Calculated properties

We ran mBEEF on orthorhombic Sr2Ag2AsPO8 [Amm2, No. 38] and found that its volume is 15.1 Å³/atom.
We ran MS1 on monoclinic MgLa2GeO6 [C2/m, No. 12] and found that its mean electron effective mass is 0.69 m_e.
When chalcopyrite CdGeP2 is calculated with DFT-PBEsol, the formation energy is -0.10 eV/atom. Experiment gives it a formation enthalpy of -97.2 kJ/mol.
We ran DFT-HSE06 on rhombohedral Cd2Zn3S2Se3 [R3m, No. 160] (biaxially strained by +1% in the (11-20) plane) and found that its lattice constant c is 50.78 Å, its density is 4.925 g/cm³, its mean distance to the nearest neighbour is 2.465 Å, its shortest distance from Cd to its first shell of neighbours is 2.532 Å, its longest distance from Cd to its first shell of neighbours is 2.657 Å and its strain normal to the (11-20) plane is -0.817 %.
We ran DFT-r2SCAN on monoclinic Ba2CaB2O6 [C2/m, No. 12] and found that its mean electronic relative permittivity is 3.220 and its long-wavelength refractive index (mean over directions) is 1.794.
We ran DFT-HSE06 on tetragonal NbRh2Zn [P4/mmm, No. 123] and found that its density of states within about 0.2 eV of the Fermi level is 0.674 states/eV per atom and its mean Fermi velocity is 4.829 10⁵ m/s.
We ran SevenNet-0 (machine-learned potential) on trigonal TaMo2S5Se [P3m1, No. 156] (remark: doubtful: it includes the strain energy of another functional's geometry) and found that its formation energy is -0.91 eV/atom.
When triclinic TlTeS [P1, No. 1] (+2.25% biaxial (001) strain at constant perpendicular cell length) is calculated with r2SCAN+SOC, the energy relative to the unstrained cell is 3.209 meV/atom and the mean in-plane stress, positive in tension is 0.676 GPa.
When trigonal Ba2SrCaTa2O9 [P-3m1, No. 164] is calculated with DFT-r2SCAN, the highest zone-centre vibration of the computed cell is 846.7 cm⁻¹.
We ran DFT-HSE06 on trigonal PbCdSnS3 [P3m1, No. 156] and found that its lowest optical phonon at the zone centre (negative if imaginary) is 36.49 cm⁻¹.
We ran DFT-r2SCAN on CaRhAlSi2 [I-4m2] and found that its lowest optical phonon at the zone centre (negative if imaginary) is 137.7 cm⁻¹.
When rhombohedral PbSe [R-3m, No. 166] is calculated with BEEF-vdW (remark: doubtful: it relaxed to a cell whose proportions differ from the given one's by over 8%), the lowest optical phonon at the zone centre (negative if imaginary) is 19.30 cm⁻¹.
We ran DFT-r2SCAN on rhombohedral Ga2O3 [R3m, No. 160] (remark: without LO-TO splitting) and found that its highest zone-center phonon frequency is 720 cm-1. Experimentally, Ga2O3 (monoclinic beta, C2/m) has a highest zone-centre phonon of 766.9 cm⁻¹ (single crystal, 293 K, polarized micro-Raman).
We ran optB88-vdW on LaPtZn [P-6m2] and found that its lowest optical phonon at the zone centre (negative if imaginary) is 74.19 cm⁻¹.
When L12 ScRh3 is calculated with BEEF-vdW, the density of states within about 0.2 eV of the Fermi level is 0.912 states/eV per atom and the mean Fermi velocity is 3.959 10⁵ m/s.
We ran DFT-r2SCAN on orthorhombic CaSn2Se3 [Immm, No. 71] (remark: without LO-TO splitting) and found that its highest zone-center phonon frequency is 186 cm-1.
When monoclinic CoAsS4 [C2/m, No. 12] is calculated with HSEsol, the calculated smallest direct gap is 1.091 eV.
When tetragonal CaZn3O4 [P-4m2, No. 115] is calculated with DFT-r2SCAN, the formation energy is -1.95 eV/atom.
We ran OFR2 on Cr3Si [Pm-3n] (-1% biaxial strain in the (111) plane) and found that its density of states within about 0.2 eV of the Fermi level is 0.662 states/eV per atom, its energy relative to the unstrained cell is 3.752 meV/atom and its mean in-plane stress, positive in tension is -5.543 GPa.
We ran DFT-r2SCAN on tetragonal CsRb2ReO4 [I-4, No. 82] and found that its formation energy is -1.81 eV/atom.
We ran HSE12 on BaBi2O4 [R-3m] and found that its calculated smallest direct gap is 3.402 eV.
When tetragonal LaRuSi [P4/nmm, No. 129] is calculated with BEEF-vdW, the volume is 21.5 Å³/atom. Measurements on it find a volume of 20.92 Å³/atom (diffraction).
When monoclinic Hf5Zr3O4 [Cm, No. 8] is calculated with N12, the density of states within about 0.4 eV of the Fermi level is 0.430 states/eV per atom and the energy of mixing from Zr2O and Hf2O in the Pnnm structure is 3.416 meV/atom.
When tetragonal NbB2 [I41/amd, No. 141] is calculated with DFT-r2SCAN, the density of states within about 0.2 eV of the Fermi level is 0.320 states/eV per atom, the Drude plasma energy (mean over directions) is 8.229 eV, the Drude plasma energy (in the basal plane) is 8.357 eV, the Drude plasma energy (along c) is 7.965 eV, the resistivity times mean free path, ρλ (mean over directions) is 6.318 10⁻¹⁶ Ω m² and the resistivity times mean free path, ρλ (in the basal plane) is 6.135 10⁻¹⁶ Ω m².
When In4Se5S [Cm] (+2.4% uniaxial strain along [010], other dimensions held) is calculated with rVV10, the energy relative to the unstrained cell is 3.893 meV/atom and the uniaxial stress, positive in tension is 1.901 GPa.
When tetragonal CaMgAgAlS4 [I-4, No. 82] is calculated with PET-OMAD-S+D3(BJ) (machine-learned potential), the formation energy is -1.27 eV/atom.
We ran DFT-HSE06 on hexagonal BaZnSi [P-6m2, No. 187] and found that its elastic constant C13 is 18.37 GPa, its elastic constant C33 is 83.84 GPa, its elastic constant C44 is 28.27 GPa, its Poisson's ratio (Hill average) is 0.203, its longitudinal speed of sound in a polycrystal is 4.399 km/s and its transverse speed of sound in a polycrystal is 2.687 km/s.
We ran DFT (LDA) on monoclinic NbSeS [Pm, No. 6] and found that its volume is 19.6 Å³/atom.
When perovskite BiInO3 [Pna21, No. 33] (biaxially strained by +1% in the (010) plane) is calculated with DFT-HSE06, the calculated band gap is 4.24 eV.
When cubic CsBaHgSb [F-43m, No. 216] is calculated with DFT-r2SCAN, the volume is 40.3 Å³/atom.
We ran r2SCAN+D3(BJ) on orthorhombic Li2SiS3 [Cmc21, No. 36] (under 4 GPa pressure) and found that its calculated band gap is 3.50 eV.
We ran DFT-HSE06 on Pt3Pd [Pm-3m] (remark: without LO-TO splitting) and found that its highest zone-center phonon frequency is 209 cm-1.